HSE06 gives the Ag2Cu2TeO6 (0 1 0) surface (space group C2/m) (13.2 Å thick film) (remark: not the ground state) a calculated electronic band gap of 1.89 eV.
rev-vdW-DF2 predicts that MgAcGeBr (space group C2/m) has a calculated electronic band gap of 0.88 eV.
HISS gives the Rb2TeO2F4 (1 1 0) surface (space group C2/m) (15.6 Å thick film) a calculated electronic band gap of 6.23 eV.
HSE06 predicts that the ScNi8P2 (0 0 1) surface (space group C2/m) (13.4 Å thick film) has a calculated electronic band gap of 0.00 eV.
r²SCAN gives Au4In3Sb (space group Cm) a calculated electronic band gap of 0.00 eV.
HSE06 predicts that the Rh4CoGa5 (1 1 0) surface (space group P4/mmm) (4.2 Å thick film) has a calculated electronic band gap of 0.00 eV.
PBEsol predicts that Hf2NiC (space group Cmcm) has a calculated electronic band gap of 0.00 eV.
r2SCAN+SOC predicts that Pt2AuZn6 (space group C2/m) has a calculated electronic band gap of 0.00 eV.
r2SCAN+D3(BJ) gives TiPtO4 (space group I41md) a calculated electronic band gap of 1.04 eV.
HSE06 predicts that FeIrMnAl (space group F-43m) has a calculated electronic band gap of 0.00 eV.
HISS+SOC gives LaZnSi (space group I-4m2) a calculated electronic band gap of 0.00 eV.
r2SCAN+D4 predicts that the CuZn2Al (1 0 0) surface (space group I4/mmm) (3.8 Å thick film) has a calculated electronic band gap of 0.00 eV.
PBEsol predicts that the Ti2Te (1 0 1) surface (space group I4/mmm) (13.0 Å thick film) has a calculated electronic band gap of 0.00 eV.
HSE06 gives the ZrTiNi2Ge2 (11-20) surface (space group R3m) (4.0 Å thick film) a calculated electronic band gap of 0.75 eV.
HISS+SOC gives HfTiMoNi (space group P4mm) a calculated electronic band gap of 0.00 eV.
PBEsol predicts that Hf3N4 (space group R-3m) has a calculated electronic band gap of 0.98 eV. Experiment gives Hf3N4 (I-43d) a band gap of 1.8 eV (at an unstated temperature, by x-ray absorption and emission).
r2SCAN+D3(BJ) predicts that BiTeSe4 (space group P2/m) has a calculated electronic band gap of 0.00 eV.
r²SCAN gives the (10-10) surface of MgYPd4Sn2 (space group R-3m) (4.0 Å film) a calculated electronic band gap of 0.00 eV.
r²SCAN predicts that the FeCo4 (1 1 0) surface (space group I4/m) (8.8 Å thick film) has a calculated electronic band gap of 0.00 eV.
HSE06 gives TbPt2In (space group P63/mmc) a calculated electronic band gap of 0.00 eV.
HSE12 gives La3Ir7Rh2 (space group R-3m) a calculated electronic band gap of 0.00 eV.
HSE06 gives the (100) surface of TaPd2Cu (space group I4/mmm) (3.8 Å film) a calculated electronic band gap of 0.00 eV.
PBEsol predicts that V2Fe3Al (space group P4/mmm) has a calculated electronic band gap of 0.00 eV.
HISS gives the Au6In2Sn (1 0 0) surface (space group C2/m) (4.3 Å thick film) a calculated electronic band gap of 0.00 eV.